Calculated properties

When the (001) surface of InGa2AlO6 (C2/c) (10.4 Å film) is calculated with LDA, the electron affinity is 5.5 eV.
We ran PET-OMAD-S (machine-learned potential) on HfZrNb2Si2 (I4mm) and found that its C11 is 164.9 GPa, its C12 is 168.2 GPa, its C13 is 89.20 GPa, its C33 is 287.4 GPa and its C44 is 79.62 GPa.
When substitutional fluorine on the oxygen site (site 4 of 4) in K6CuSi2O8 (P-1, No. 2) (1 in 16) is calculated with DD-PBE0, the theoretical largest Eg near the Fermi energy is 5.091 eV, the theoretical occupied-unoccupied gap is 5.091 eV, the total spin moment per cell is 1 μB and the largest local magnetic moment (spin contribution) is 0.747 μB.
When the (1 1 0) Rh4Pt5Zn surface (P4/mmm, No. 123) (3.9 Å film) is calculated with TM (remark: doubtful: it includes the strain energy of another functional's geometry), the specific surface energy is 2.6 J m-2.
We ran PBEsol on substitutional iron on the silicon site (site 1 of 3) in silica (C2/m, No. 12) (1 in 12) and found that its total spin moment per cell is 4 μB and its largest local magnetic moment (spin contribution) is 2.857 μB.
We ran PET-MAD-S 1.6 (machine-learned potential) on substitutional germanium on the tin site in zeta-Cu10Sn3 (P63/m, No. 176) (1 in 6) and found that its substitutional energy is 0.2 eV.
We ran BLYP on PdCu4Au2 (P-4m2, No. 115) and found that its theoretical band gap is 0.0 eV.
When the (110) surface of Co2PtNi2Al5 (P4/mmm) (8.0 Å film) is calculated with PBEsol, the specific surface energy is 2.0 J m-2.
We ran r2SCAN on the (0 1 0) In4GaP4As surface (Imm2, No. 44) (4.1 Å film) (remark: doubtful: it includes the strain energy of another functional's geometry) and found that its specific surface energy is 0.6 J m-2.
When FeNi2 (I4/mmm, No. 139) is calculated with PBEsol, the minimum optical phonon frequency ω_min at the Γ point (imaginary modes negative) is 185.4 cm⁻¹.
When a neutral Te vacancy (next to 2 Ni) in NiSnTe4 (P2/m) (24-atom cell, from the pure elements) is calculated with MACE-MPA-0 (machine-learned potential), the defect formation enthalpy ΔHf is 0.6 eV.
When AgGaSe2 (I-42d) is measured, the volume is 24.42 Å³/atom (diffraction). We ran PET-MAD-S 1.6+D3(BJ) (machine-learned potential) on chalcopyrite AgGaSe2 (I-42d) and found that its mean atomic volume is 24 Å^3/atom.
We ran PET-OMat-S (machine-learned potential) on a neutral Hg vacancy (next to 2 Se and 2 Te) in Hg3SSeTe (Imm2) (30-atom cell, from the pure elements) and found that its defect formation enthalpy ΔHf is 1.1 eV.
When the (10-10) Ti3MoRh2 surface (P-3m1, No. 164) (3.8 Å film) is calculated with GAM, the density of states within about 0.2 eV of the Fermi energy is 1.073 states/eV per atom.
When substitutional palladium on the silver site in Au5AgGa2 (I4/mcm, No. 140) (1 in 4) is calculated with r2SCAN, the substitutional energy is -0.3 eV.
We ran PET-OMat-S (machine-learned potential) on substitutional gold on the cobalt site in TiCoNiAl (F-43m, No. 216) (1 in 8) and found that its substitutional energy is 0.6 eV.